DFT results

- Fe7 Ti2 (Fmmm): PBEsol+SOC magnetic moment 1.2 μB per atom
- Nb1 Ni5 Pd3 (Imm2): PBEsol magnetic moment 0.1 μB per atom
- In1 Ni4 (Immm), spins ferromagnetic: PBEsol magnetic moment 0.2 μB per atom
- Mo1 P2 (Pa-3): PBEsol magnetic moment 0.6 μB per atom
- Al1 Co1 Li1 Nb1 (P42/mmc): sX-LDA magnetic moment 0.2 μB per atom
- Cu7 Ni5 (P3m1), -1.2% biaxial strain in the (0001) plane: r2SCAN (remark: doubtful: the run may have ended in a false, metastable or unconverged electronic or spin state) magnetic moment 0.2 μB per atom
- Co1 Fe4 Sn2 (R-3m), at 6 GPa: SCAN+rVV10 magnetic moment 1.6 μB per atom
- Ba2 O6 Ru1 Zn1 (Fm-3m): LDA (remark: not the ground state) magnetic moment 0.2 μB per atom
- Ca1 Cs2 Mn2 Te4 (C2/m): r2SCAN magnetic moment 0.0 μB per atom
- Co1 Fe1 Pd6 (P4/mmm), -0.75% biaxial strain in the (001) plane: r2SCAN magnetic moment 1.0 μB per atom
- Mo1 Se2 (R-3m), on the lattice of SnSe2: r²SCAN+rVV10 (remark: doubtful: the cell isn't fully relaxed) magnetic moment 0.7 μB per atom
- GdOH (R-3m): mTASK magnetic moment 2.3 μB per atom
- Co5 Cu1 Ni2 (Cmmm): MS-B86bl magnetic moment 1.3 μB per atom
- Co1 Ga1 Mn2 (P4/mmm): MS-B86bl magnetic moment 2.0 μB per atom; vs measured: Co1 Ga1 Mn2 (F-43m): net moment 0.512 μB/atom (at 2 K, by magnetometry, on a single crystal)
- Ti2Ir5Mn (Amm2): BEEF-vdW magnetic moment 0.4 μB per atom
- Ni2Pd2Cu (Cmcm): HSEsol magnetic moment 0.4 μB per atom
- PrTiGe (P4/nmm), +2.4% biaxial strain in the (100) plane: PBEsol (remark: doubtful) magnetic moment 0.7 μB per atom
- TaCo4Cu (F-43m), +3% biaxial strain in the (001) plane: LDA (remark: doubtful) magnetic moment 0.5 μB per atom
- Np2 Rh2 Sn1 (P4/mbm): HSE06 magnetic moment 1.5 μB per atom
- Cr2MoAu12 (I4/m): PBEsol magnetic moment 0.5 μB per atom
- B4 Mn3 (Immm), -1.6% biaxial strain in the (100) plane: r²SCAN-L magnetic moment 0.8 μB per atom
- Ba1 O6 Rh1 S1 (P312), +2.25% shear strain between [0001] and [11-20]: r2SCAN magnetic moment 0.1 μB per atom
- Cd1 Cl6 In1 Ti1 (P312): HSE06 magnetic moment 0.1 μB per atom
- F6 Rb2 Ru1 Tl1 (Fm-3m): r2SCAN magnetic moment 0.1 μB per atom